DFT results

| Crystal | Space group | System | Functional | Result | experimental value |
|---|---|---|---|---|---|
| YCuTeSe | #156 | - | DFT-r2SCAN | magnetic moment 0.00 μB/atom | - |
| epsilon-niobium nitride | - | - | DFT-r2SCAN | density 8.29 g/cm³; cohesive energy 6.77 eV/atom; states at Fermi level 0.439 per eV per atom | NbN (phase not stated): cohesive energy = 7.51 eV per atom; NbN (δ, cubic, Fm-3m): density = 8.3 g/cm³ |
| Th₂IrTe | #194 | - | DFT-PBE | density 11.00 g/cm³; energy above competing phases -91 meV/atom; cohesive energy 6.72 eV/atom; states at Fermi level 0.82 per eV per atom | - |
| TiBAsO₆ | #2 | - | DFT-HSE06 | magnetic moment 0.00 μB/atom | - |
| sodium hydroxide | #129 | - | r2SCAN+rVV10 | volume 10.1 Å³/atom | NaOH (P21/m): volume = 10.98 Å³/atom (diffraction) |
| LiCr₂O₄ | #26 | double counting: fixed, kelvin: 600 | PBEsol+DMFT at 600 K with a fixed double counting, paramagnetic | paramagnet's gap by DMFT 0.0 eV; paramagnet's largest lasting local moment along one axis by DMFT 2.5 μB; largest instantaneous local moment along one axis by DMFT 2.79 μB | - |
| BaNiO2 | Ima2 | - | r2SCAN+U | largest altermagnetic splitting 0.22 eV; mean altermagnetic splitting 0.030 eV; lead of the best altermagnetic order over the best other 9.4 meV per magnetic atom | - |
| Sr3(VO)2(AsO4)4 | P1 | - | r2SCAN+U | density 4.42 g/cm³; energy above competing phases 66 meV/atom | - |